Computed values

Experiment gives LaRhGe3 (I4mm) a = 4.419, c = 10.049 Å (body-centred tetragonal, non-centrosymmetric, 300 K, powder XRD). r2SCAN gives LaRhGe$_{3}$ (lanthanum rhodium germanide) [I4mm] a lattice constant a of 4.433 Å, a lattice constant c of 10.09 Å, a density of 7.696 g/cm³, a mean distance to the nearest neighbour of 2.589 Å and a shortest distance between two atoms of 2.409 Å.